First-principles data

r²SCAN+rVV10 run on NbTa₂Se₂S₄ [#8] finished: density = 6.60 g/cm³, energy above competing phases = 12 meV/atom, cohesive energy = 5.67 eV/atom, states at Fermi level = 0.22 per eV per atom
r2SCAN run on Ni₂PuGe₂ [#129] finished: computed band gap = 0.0 eV
r2SCAN run on InRhSc₂ [#123] finished: net magnetic moment = 0.0 μB/atom
r²SCAN+rVV10 run on manganese thiogallate [#82] finished: density = 3.57 g/cm³, energy above competing phases = -16 meV/atom, cohesive energy = 4.04 eV/atom; vs measured: MnGa2S4 (α, C2/c): density = 3.6 g/cm³ (X-ray density)
r²SCAN, with independent particles run on C49 TiSi2 [Cmcm], gap: HSE06, wavelength: 193, period: 100, width: 30, height: 150 finished: film's refractive index n at 193 nm = 1.87, film's extinction coefficient k at 193 nm = 3.18
Slack's formula on r²SCAN+D3's elastic constants run on CuSbS2 [Pnma] finished: lattice thermal conductivity at 300 K by Slack's formula = 3.1 W/(m K); vs measured: thermal conductivity = 1.5 W/(m K) (300 K)
r2SCAN run on tristrontium aluminate(101) surface [#4] finished: surface energy = 1.1 J/m2
Meep, on r²SCAN run on SnGe3 [P-4m2] finished: contrast of the mask's dense lines = 91.6 %, mask's difference in best focus between two pitches = 15.3 nm